Computed values

SnSSe (No. 12)
functional: PBE0
remark: doubtful: it includes the strain energy of another functional's geometry
relative energy taking the Cm atomic ordering with 50% unlike-species pairs as zero: -4.614 meV/atom

CaEu2Zn8 (No. 71)
functional: PBE+U
magnetic moment: 1.3 μB per atom

HfTiO4 (hafnium titanate) (No. 166)
functional: LAK
effective mass of electrons: 1.25 m_e

neighborite (sodium magnesium fluoride)
functional: PBEsol
effective mass of electrons: 0.54 m_e

Ta2W3CN4 (Amm2), +0.5% uniaxial strain along [001]
functional: r2SCAN
calculated band gap: 0.0 eV

La2GaAlO6 (P4/mmm), at 7.5 GPa
functional: PET-MAD-S 1.6 (machine-learned potential)
mean atomic volume: 11 Å^3/atom

SrTiO3 (strontium titanium oxide) (No. 194), (0001) in-plane biaxial strain of +1.2%
functional: CHGNet 0.3.0 (machine-learned potential)
mean atomic volume: 13 Å^3/atom
observed: unstrained SrTiO3 (Pm-3m): volume 11.91 Å³/atom (diffraction)

Al4Sb3P (P-43m), +2% uniaxial strain along [111]
functional: GW (G0W0@PBE)
calculated direct gap E_g,dir: 1.381 eV

Rb2SiF6 (Fm-3m), +0.5% uniaxial strain along [111]
functional: vdW-DF
ΔE vs. the undeformed cell: 0.024 meV/atom
σ (uniaxial, tension positive): 0.097 GPa

Ir5Rh5Ni2B3 (No. 51)
functional: PBE
formation energy from the elements: -0.1 eV atom⁻¹

Ca4SbI5 (No. 139)
functional: PET-OMAD-S+D3(BJ) (machine-learned potential)
remark: without LO-TO splitting
highest optical phonon frequency at Γ: 206 cm^-1

RuFe2Pd (No. 123), -2.4% [100] uniaxial strain, lateral dimensions fixed
functional: MACE-MPA-0 (machine-learned potential)
ΔE vs. the undeformed cell: 4.760 meV/atom
σ (uniaxial, tension positive): -4.717 GPa

β-HGaO2, (001) in-plane biaxial strain of -1%
functional: PET-OMat-S (machine-learned potential)
ΔE vs. the undeformed cell: 1.621 meV/atom
half-trace of the in-plane stress tensor (compression negative): -3.201 GPa

RbLaMnO3 (Imm2), at 2 GPa
functional: PBEsol
mean atomic volume: 15 Å^3/atom

In2O (indium(I) oxide) (No. 224)
functional: PBE
avg. NN distance r_NN: 2.225 angstrom
unit-cell parameter a: 5.139 angstrom
⟨d⟩ from the In site to its 2 NNs: 2.225 angstrom

GaAl2N3 (No. 156), (0001) in-plane biaxial strain of -1%
functional: LDA
effective mass of electrons: 0.30 m_e